Simulation summary

CuCr2S4 (Fd-3m) was studied in r²SCAN, where its ΔHf equals -0.89 eV/atom.
Tl2Pd3Se2 (R-3m) was studied in r²SCAN, where its ΔHf equals -0.40 eV/atom.
Within r2SCAN+U, FeCoK3O5 (P1) is found to have a density of 2.92 g/cm3.
Within r2SCAN+U, AlCoO3 (P21/c) is found to have a density of 5.23 g/cm3 and an energy above the lowest-energy combination of other phases of 27 meV/atom.
Within r²SCAN, Ti3Mn4Li9O16 (P-1) is found to have a calculated E_gap of 0.00 eV.
Bi3Rh4Sb (Pm) was studied in r²SCAN, where its bulk modulus B0 equals 125 GPa.
ICl (P21/c) was studied in r2SCAN+D4, where its volume per atom equals 34.9 A^3/atom. In the lab, ICl (P21/c) shows a volume of 35.72 Å³/atom (diffraction).
Within HSE06, Ba2OTe (P4/nmm) is found to have a ΔHf of -2.35 eV/atom.
Sr2GaTaO6 (I4/m) was studied in HSE06, where its calculated direct gap Eg^dir equals 5.74 eV, its density equals 7.08 g/cm3 and its energy above the lowest-energy combination of other phases equals -15 meV/atom.
GaCoMg (Pnma) was studied in r²SCAN, where its largest local moment equals 1.21 μ_B, its saturation magnetisation μ_0M_s equals 0.00 T, its modulus of the electron spin polarization P(EF) equals 0.0 % and its ferromagnetic stabilization energy relative to the lowest competing magnetic order equals -72.2 meV per magnetic atom.
Rb2BaPt2Te4 (Immm) was studied in r2SCAN+rVV10, where its density equals 6.75 g/cm3, its energy above the lowest-energy combination of other phases equals 123 meV/atom and its E_coh equals 3.86 eV/atom.
NiZnMg2O4 (P4/mmm) was studied in PBE, where its ΔHf equals -1.83 eV/atom.
Within r2SCAN with spin-orbit coupling, self-consistent, OsKO3 (P63/mmc) is found to have a MCA constant K from self-consistent r2SCAN calculations of -12.45 MJ/m³ and a magnetocrystalline anisotropy energy (MAE) per magnetic atom from self-consistent r²SCAN calculations of -5.177 meV.
Within the free ion's multiplets, EuLi2BO4 (I-42m) is found to have a 300 K effective moment of the f-block ion in the free-ion limit of 3.1 μ_B.
PbCsAs (C2/m) was studied in HSE06, where its calculated direct gap Eg^dir equals 0.95 eV.
Within r2SCAN+U, MoCuTl2F6 (Fm-3m) is found to have a volume per atom of 15.6 A^3/atom.
Cu3Rb3As2 (R-3m) was studied in HSE06, where its total magnetic moment per atom equals 0.00 Bohr magnetons per atom.
MoOCl4 (P-1) was studied in r2SCAN+D4, where its volume per atom equals 24.1 A^3/atom.
Within PBE, Zr2O3 (P-4m2) is found to have a density of 6.70 g/cm3, an energy above the lowest-energy combination of other phases of 29 meV/atom, an E_coh of 7.43 eV/atom and a D(EF) of 0.16 per eV per atom.
elpasolite ScNaCs2Br6 (Fm-3m) was studied in G₀W₀@r2SCAN, before the exciton, where its calculated Eg (G0W0, no excitonic correction) equals 6.18 eV.
Within r²SCAN, ReNF (Pnma) is found to have a modulus of rigidity of 74 GPa and a Young modulus of 188 GPa.
NbCsBr6 (F-43m) was studied in r2SCAN+rVV10, where its modulus of rigidity equals 5 GPa and its Young modulus equals 13 GPa.
Within HSEsol, thiogallate-type Al2CdS4 is found to have a total magnetic moment per atom of 0.00 Bohr magnetons per atom.
Within r²SCAN, Be2B6N7 (R-3m) is found to have a ΔHf of -1.12 eV/atom.
LuLiO2 (R-3m) was studied in r2SCAN+rVV10, where its ΔHf equals -3.15 eV/atom.
Within r²SCAN, Lu2Co15Cd2 (R-3m) is found to have a ΔHf of 0.03 eV/atom.
SrSO3 (R3m) was studied in r²SCAN, where its density equals 3.71 g/cm3. In the lab, SrSO3 (orthorhombic) shows a density of 3.9 g/cm³.
Within r²SCAN, NiCo4Y (P63/mmc) is found to have a largest local moment of 1.87 μ_B, a saturation magnetisation μ_0M_s of 0.95 T, a modulus of the electron spin polarization P(EF) of 64 % and a ferromagnetic stabilization energy relative to the lowest competing magnetic order of 77 meV per magnetic atom.
Within r2SCAN+rVV10, KWOF2 (I212121) is found to have a total magnetic moment per atom of 0.00 Bohr magnetons per atom.
Sn3Mn2Mg2Sr2 (I4mm) was studied in r²SCAN, where its total magnetic moment per atom equals 0.00 Bohr magnetons per atom.
Pt5PdTm2B2 (P4mm) was studied in PBE, where its bulk modulus B0 equals 175 GPa.
TlSb4F13 (I-4) was studied in r2SCAN+rVV10, where its density equals 5.44 g/cm3, its energy above the lowest-energy combination of other phases equals -11 meV/atom and its E_coh equals 3.87 eV/atom.